DFT results

Crystal	Symmetry	Case	Functional	Remark	Result	experimental value
Si1 V1 Zr1	P4/nmm	-	r2SCAN	-	lattice parameter along the a axis 3.679 Å; unit-cell parameter c 7.232 Å; calculated density 5.777 g/cc; nearest-neighbor distance averaged over all atoms 2.609 Å	a = 3.695, c = 7.212 Å (diffraction)
Be2 Li3 Na1 S4	Cm	at 8 gigapascals	HSE06	-	lattice parameter along the a axis 11.29 Å; b-axis length 5.055 Å; unit-cell parameter c 5.490 Å; calculated density 2.304 g/cc; nearest-neighbor distance averaged over all atoms 2.209 Å; minimum distance from S to its nearest neighbors 2.050 Å	-
La2 O3	R-3c	-	HSE06	-	lattice parameter along the a axis 6.217 Å; unit-cell parameter c 15.71 Å; calculated density 6.172 g/cc; nearest-neighbor distance averaged over all atoms 2.392 Å	La2 O3 (hexagonal, P-3m1): density 6.51 g/cm³ (X-ray)
Ag2 As2 Ba1 Sr1	P-3m1	-	HSE06	-	lattice parameter along the a axis 4.593 Å; unit-cell parameter c 8.686 Å; calculated density 6.178 g/cc; nearest-neighbor distance averaged over all atoms 2.904 Å; average bond length from As to its 3 closest atoms 2.653 Å	-
Ga3VO7	R3m	-1% biaxial strain in the (11-20) plane	r2SCAN	-	lattice parameter along the a axis 8.035 Å; unit-cell parameter c 6.871 Å; calculated density 4.776 g/cc; nearest-neighbor distance averaged over all atoms 1.789 Å; minimum distance from Ga to its nearest neighbors 1.847 Å; first-shell Ga bond distance (max.) 2.025 Å	-
TiAl3-type Pd3In	I4/mmm	-	r2SCAN	-	lattice parameter along the a axis 4.124 Å; unit-cell parameter c 7.522 Å; calculated density 11.27 g/cc; nearest-neighbor distance averaged over all atoms 2.791 Å; minimum distance from Pd to its nearest neighbors 2.791 Å; first-shell Pd bond distance (max.) 2.916 Å	a = 4.1, c = 7.476 Å
Ba2CoGe	Cm	-	PBEsol	-	lattice parameter along the a axis 7.278 Å; b-axis length 4.203 Å; unit-cell parameter c 9.049 Å; calculated density 5.062 g/cc; nearest-neighbor distance averaged over all atoms 2.827 Å; average bond length from Co to its 3 closest atoms 2.426 Å	-
Ag1 Al2 Ni1 Ru1	I4mm	(001) in-plane biaxial strain of +1.5%	r2SCAN	-	lattice parameter along the a axis 3.030 Å; unit-cell parameter c 15.01 Å; calculated density 7.753 g/cc; nearest-neighbor distance averaged over all atoms 2.556 Å; minimum distance from Ru to its nearest neighbors 2.528 Å; first-shell Ru bond distance (max.) 3.066 Å	-
Ge2 Se3 Sn2 Te1	Pm	under uniaxial strain of +3% in the [010] direction	r2SCAN+rVV10	-	lattice parameter along the a axis 4.596 Å; b-axis length 4.146 Å; unit-cell parameter c 11.38 Å; calculated density 5.724 g/cc; nearest-neighbor distance averaged over all atoms 2.655 Å; minimum distance from Ge to its nearest neighbors 2.545 Å	-
Al1 B7 N8	P3m1	(0001) in-plane biaxial strain of +1%	r2SCAN	-	lattice parameter along the a axis 2.646 Å; unit-cell parameter c 17.34 Å; calculated density 3.392 g/cc; nearest-neighbor distance averaged over all atoms 1.574 Å; minimum distance from B to its nearest neighbors 1.531 Å; first-shell B bond distance (max.) 1.618 Å	-
zinc-blende InN	-	under uniaxial strain of +2.4% in the [111] direction	r2SCAN	-	lattice parameter along the a axis 5.026 Å; calculated density 6.744 g/cc; nearest-neighbor distance averaged over all atoms 2.173 Å; minimum distance from In to its nearest neighbors 2.173 Å; first-shell In bond distance (max.) 2.188 Å; average transverse strain -0.566 %	unstrained InN (3C, F-43m): a = 4.98 Å (298 K); unstrained InN (cubic, F-43m): density 6.97 g/cm³ (X-ray)
Cu2SiTe3	Cm	-	r2SCAN	-	lattice parameter along the a axis 7.263 Å; b-axis length 12.50 Å; unit-cell parameter c 4.230 Å; calculated density 5.720 g/cc; nearest-neighbor distance averaged over all atoms 2.537 Å; average bond length from Si to its 4 closest atoms 2.584 Å	Cu2SiTe3 (cubic): density 5.47 g/cm³ (possibly tetragonal)
Cu1 Rh1 Ti1	C2/c	(010) in-plane biaxial strain of +4.5%	r2SCAN	-	lattice parameter along the a axis 4.936 Å; b-axis length 7.633 Å; unit-cell parameter c 5.000 Å; calculated density 8.105 g/cc; nearest-neighbor distance averaged over all atoms 2.507 Å; minimum distance from Rh to its nearest neighbors 2.488 Å	-
Si2 Ta1	Fddd	-	r2SCAN	-	lattice parameter along the a axis 4.768 Å; b-axis length 8.505 Å; unit-cell parameter c 8.612 Å; calculated density 9.020 g/cc; nearest-neighbor distance averaged over all atoms 2.533 Å; average bond length from Ta to its 10 closest atoms 2.719 Å	Si2 Ta1 (C40, P6222): density 9140 kg/m³
Ba1 Ga1 Pd1 Sr1	R3m	-	r2SCAN	-	lattice parameter along the a axis 4.468 Å; unit-cell parameter c 25.47 Å; calculated density 4.537 g/cc; nearest-neighbor distance averaged over all atoms 2.958 Å; minimum distance from Ga to its nearest neighbors 2.580 Å; first-shell Ga bond distance (max.) 2.580 Å	-
Mg1 Se2 Zn1	P3m1	-	r2SCAN	-	lattice parameter along the a axis 4.100 Å; unit-cell parameter c 6.722 Å; calculated density 4.201 g/cc; nearest-neighbor distance averaged over all atoms 2.485 Å; minimum distance from Zn to its nearest neighbors 2.457 Å; first-shell Zn bond distance (max.) 2.496 Å	-
Br4 I2 K2 Te1	I4/m	(001) in-plane biaxial strain of +3%	r2SCAN	-	lattice parameter along the a axis 7.866 Å; unit-cell parameter c 11.26 Å; calculated density 3.714 g/cc; nearest-neighbor distance averaged over all atoms 2.943 Å; minimum distance from Br to its nearest neighbors 2.729 Å; first-shell Br bond distance (max.) 2.729 Å	-
B2 Cr1	P6₃/mmc	-	r2SCAN	-	lattice parameter along the a axis 2.901 Å; unit-cell parameter c 12.73 Å; calculated density 5.267 g/cc; nearest-neighbor distance averaged over all atoms 1.852 Å	B2 Cr1 (AlB2 type, P6/mmm): density 5.16 g/cm³ (X-ray density)
Ga4Se3S	P63mc	-2.4% biaxial strain in the (0001) plane	r2SCAN+D3(BJ)	-	lattice parameter along the a axis 3.623 Å; unit-cell parameter c 32.32 Å; calculated density 4.952 g/cc; nearest-neighbor distance averaged over all atoms 2.399 Å; minimum distance from Ga to its nearest neighbors 2.340 Å; first-shell Ga bond distance (max.) 2.430 Å	-
Al3 Pd2 Y1	P6/mmm	-	r2SCAN	-	lattice parameter along the a axis 5.361 Å; unit-cell parameter c 4.205 Å; calculated density 6.072 g/cc; nearest-neighbor distance averaged over all atoms 2.691 Å	-
Mo4 W5	I4/mmm	-	r2SCAN	-	lattice parameter along the a axis 9.481 Å; unit-cell parameter c 3.162 Å; calculated density 15.23 g/cc; nearest-neighbor distance averaged over all atoms 2.736 Å; minimum distance from Mo to its nearest neighbors 2.736 Å; first-shell Mo bond distance (max.) 2.738 Å	-
Cs1 Er1 S2	R-3m	-	PBEsol	-	lattice parameter along the a axis 4.039 Å; unit-cell parameter c 23.54 Å; calculated density 5.457 g/cc; nearest-neighbor distance averaged over all atoms 2.901 Å	a = 4.039, c = 24.017 Å
Ag1 Cu3 Ru2	Amm2	at 1.5 gigapascals	r2SCAN	-	lattice parameter along the a axis 4.442 Å; b-axis length 2.511 Å; unit-cell parameter c 14.29 Å; calculated density 10.43 g/cc; nearest-neighbor distance averaged over all atoms 2.511 Å; minimum distance from Ru to its nearest neighbors 2.511 Å	-
Pb2 Rh1	Fm-3m	-	r2SCAN	-	lattice parameter along the a axis 6.614 Å; calculated density 11.87 g/cc; nearest-neighbor distance averaged over all atoms 2.864 Å; average bond length from Pb to its 4 closest atoms 2.864 Å	-
Pd1 Ti2 W1	Immm	-	r2SCAN	-	lattice parameter along the a axis 4.438 Å; b-axis length 4.441 Å; unit-cell parameter c 6.280 Å; calculated density 10.36 g/cc; nearest-neighbor distance averaged over all atoms 2.718 Å; average bond length from Pd to its 8 closest atoms 2.719 Å	-
Mn6 N1	P-31m	(0001) in-plane biaxial strain of -0.8%	r2SCAN	-	lattice parameter along the a axis 4.381 Å; unit-cell parameter c 4.091 Å; calculated density 8.392 g/cc; nearest-neighbor distance averaged over all atoms 1.851 Å; minimum distance from N to its nearest neighbors 1.851 Å; first-shell N bond distance (max.) 1.851 Å	-
Hg1 Mn3 Te4	P1	under uniaxial strain of +1.5% in the [010] direction	r2SCAN	-	lattice parameter along the a axis 4.477 Å; b-axis length 7.508 Å; unit-cell parameter c 7.754 Å; calculated density 5.580 g/cc; nearest-neighbor distance averaged over all atoms 2.747 Å; minimum distance from Hg to its nearest neighbors 2.842 Å	-
Cd1 Na2 S1 Te1	Cm	-	r2SCAN	-	lattice parameter along the a axis 7.955 Å; b-axis length 4.594 Å; unit-cell parameter c 7.214 Å; calculated density 4.006 g/cc; nearest-neighbor distance averaged over all atoms 2.739 Å; average bond length from Te to its 7 closest atoms 3.138 Å	-
Ag1 Au2 Zn1	P4mm	-	r2SCAN	-	lattice parameter along the a axis 3.038 Å; unit-cell parameter c 7.165 Å; calculated density 14.25 g/cc; nearest-neighbor distance averaged over all atoms 2.736 Å	-
Fe1 Ga1 In1 Mn1	Pmmm	-	r2SCAN	-	lattice parameter along the a axis 3.905 Å; b-axis length 3.960 Å; unit-cell parameter c 4.017 Å; calculated density 7.895 g/cc; nearest-neighbor distance averaged over all atoms 2.781 Å; minimum distance from In to its nearest neighbors 2.781 Å	-
Al1 Ni2 Ru3	P3m1	-	r2SCAN	-	lattice parameter along the a axis 2.695 Å; unit-cell parameter c 12.09 Å; calculated density 9.780 g/cc; nearest-neighbor distance averaged over all atoms 2.511 Å	-
Ge2 Pb3 Si3	Pmm2	-	r2SCAN	doubtful: two programs disagree under PBEsol	lattice parameter along the a axis 4.130 Å	-